First-principles data

* Al3PtMn2 (space group Pmmm), moments aligned ↑↑↓↓: LDA (remark: doubtful: it includes the strain energy of another functional's geometry) energy relative to the ferromagnetically initialized state 1.130 meV per Mn atom
* carbon dioxide (CO2) (space group P42/mnm): optB86b-vdW Voigt–Reuss–Hill shear modulus 3.98 GPa, E_Hill 10.47 GPa, c11 10.10 GPa, c12 8.90 GPa, c13 8.20 GPa [experiment: CO2 (solid, Pa-3): Young's modulus = 13.12 GPa (80 K)]
* tin monosulfide (SnS) (space group P21/m): r²SCAN+rVV10 calculated bandgap energy 0.4 eV [experiment: SnS (orthorhombic layered, Pnma): band gap = 1.15 eV (80 K, optical absorption)]
* Mo6AlNb (space group P4/mmm): PET-OMat-S (machine-learned potential) V/N 16 Å³/atom